With HSE06, we obtain for the Os_Ru defect in filled skutterudite BaRu₄Sb₁₂ (1 out of 8) (remark: doubtful: it includes the strain energy of another functional's geometry) a substitutional energy of 0.85 eV. Calculations on Sc₄AlSeS₂ (space group P2/m, monoclinic) with PET-OMAD-S (machine-learned potential) yield a volume per atom of 18.7 Å3/atom. Calculations on LaV₆Sn₆ (space group P6/mmm, hexagonal) with r2SCAN yield a cell length a of 5.539 Å and a lattice constant c of 9.263 Å. With PET-OMat-S (machine-learned potential), we obtain for hexagonal iron germanide (space group P6/mmm, hexagonal) a volume per atom of 14.4 Å3/atom. Experiment gives FeGe (P213) a volume of 12.89 Å³/atom (diffraction). With SevenNet-l3i5+D3(BJ) (machine-learned potential), we obtain for the Sb_Zn defect in Zn₄SnGeO₈ (space group I-4m2, tetragonal) (1 out of 8) a substitutional energy of 1.94 eV. With r2SCAN+SOC, we obtain for Au₂Cu₂Sn₃Bi (space group P3m1, trigonal) a calculated Eg of 0.00 eV. With r2SCAN, we obtain for La₂CoIr₃ (space group R-3m, rhombohedral) a ρ of 13.86 g/cm^3, an average nearest-neighbour interatomic distance of 2.783 Å, a cell length a of 5.464 Å, a lattice constant c of 12.70 Å, an average distance from Ir to its 6 nearest neighbors of 2.701 Å and an average distance from Co to its 6 nearest neighbors of 2.639 Å. With PBEsol, we obtain for the (110) face of TiTa₂ (space group I4/mmm, tetragonal) (9.3 Å thick film) an E_surf of 2.31 J/m^2. With OFR2, we obtain for WC-type NbN (space group P-6m2) a DOS near EF (about ±0.4 eV) of 0.142 states/eV per atom. With HSE06+D3(BJ), we obtain for a two-dimensional (2D) nanosheet of ThBrCl (space group P2₁/m, monoclinic) (1L) a DOS near EF (about ±0.2 eV) of 0.320 states/eV per atom. With optB88-vdW, we obtain for the neutral In_Pt defect in Pt₃In₈Ga (space group Pm-3m, cubic) (24-site supercell) a DOS near EF (about ±0.4 eV) of 0.320 states/eV per atom. With PBEsol, we obtain for the (100) face of CeIr₂Sn₂ (space group P4/nmm, tetragonal) (6.6 Å thick film) a net magnetic moment μ of 0.15 μB per atom. With PBEsol, we obtain for Ba3TaNbCrO9 (space group P3m1) a net magnetic moment μ of 0.13 μB per atom. With PBEsol, we obtain for BaInTeO₆ (space group P312, trigonal) (remark: without LO-TO splitting) a highest optical phonon frequency at Γ of 651 1/cm. With HSE12, we obtain for the (10-10) surface of RuCoCu (space group P-3m1) (6.7 Å film) a calculated Eg of 0.00 eV. With LDA, we obtain for the Ni_Pt defect in 1T-platinum ditelluride (1 out of 9) a DOS near EF (about ±0.4 eV) of 0.411 states/eV per atom. Calculations on a two-dimensional (2D) nanosheet of WReS₂Se₂ (space group Cm, monoclinic) (2 layers thick) with rev-vdW-DF2 yield a DOS near EF (about ±0.2 eV) of 0.445 states/eV per atom. With PBEsol, we obtain for Na2LaSbS4 (space group P2/m) an incompressibility of 43 GPa. With HISS, we obtain for the (010) face of Ti₂NbMo₃ (space group Amm2, orthorhombic) (4.4 Å thick film) (remark: doubtful) a DOS near EF (about ±0.2 eV) of 1.019 states/eV per atom. Calculations on Sn₅GeSe₆ (space group C2/m, monoclinic) with HISS yield a calculated electronic gap between occupied and empty levels of 0.093 eV. Calculations on the neutral v_Ti defect (site 6 of 7) in Ti₇VC₂N₆ (space group P1, triclinic) (vs. pure elements, 32 atoms/cell) with PBEsol yield a defect formation energy of 5.58 eV. With HSE06+D3(BJ), we obtain for Ta₂Se (space group P4/nmm, tetragonal) a DOS near EF (about ±0.4 eV) of 0.388 states/eV per atom. With HSEsol, we obtain for the Zn_Al defect in Sc₂VAlO₆ (space group R3, rhombohedral) (1 out of 4) a total spin moment ms of the cell of 7 Bohr magnetons. Calculations on a neutral Sn interstitial in Pd3Sn2S2 (space group I213) (28-atom cell) with MVS yield a DOS near EF (about ±0.4 eV) of 0.344 states/eV per atom. With PBEsol, we obtain for lithium niobate-type magnesium metatitanate an E_onset (α = 10 μm⁻¹) of 3.604 eV, a spectral reflectance at 589 nm of 18.36 %, an index of refraction n for 589 nm light of 2.500, an extinction coefficient at 589 nm of 0.000, an index of refraction n for 193 nm light of 2.312 and an extinction coefficient at 193 nm of 1.024. Measurements on MgTiO3 (geikielite (hexagonal), R-3) find a refractive index of 2.19 (mean index). With PBEsol, we obtain for La6Mn2InGaS14 (space group P3) (remark: not the ground state; doubtful: the gap is so narrow that the bands may be inverted) an effective mass of electrons of 1.52 m0. Calculations on La2Zn6SiGe (space group Amm2) with HSE06 yield an incompressibility of 78 GPa. Calculations on the Ba_K defect in K₂HfNbO₆ (space group Fm-3m, cubic) (1 out of 8) with HISS yield a DOS near EF (about ±0.4 eV) of 0.340 states/eV per atom. Calculations on the neutral V_Tl defect in Rb₂KTlI₄ (space group P2/m, monoclinic) (32-site supercell) with PBEsol yield a total spin moment ms of the cell of 1 Bohr magnetons and a largest atomic spin magnetic moment of 0.099 Bohr magnetons. Calculations on HfNi₂Ga (space group Fm-3m, cubic) with PBEsol+DMFT yield a largest local d moment surviving at long times in the paramagnet of 0.090 Bohr magnetons, a largest equal-time local magnetic moment of any d shell of 1.011 Bohr magnetons and a quasi-particle mass in units of the bare band mass of 1.242. Calculations on Ti₂NbCN₂ (space group I4/mmm, tetragonal) with PET-MAD-S 1.6 (machine-learned potential) yield a polycrystalline shear modulus in the Voigt-Reuss-Hill approximation of 160.8 GPa, a modulus of elasticity (Hill average) of 400.1 GPa, an elastic constant C11 of 462.2 GPa, an elastic constant C12 of 209.4 GPa, an elastic constant C13 of 109.7 GPa and an elastic constant C33 of 566.1 GPa. With LDA, we obtain for the neutral V_Cu defect (next to 4 Ag and 8 Cu) in Ag₆Cu₅Al (space group Amm2, orthorhombic) (vs. pure elements, 36 atoms/cell) (remark: doubtful: it includes the strain energy of another functional's geometry) a defect formation energy of 1.19 eV.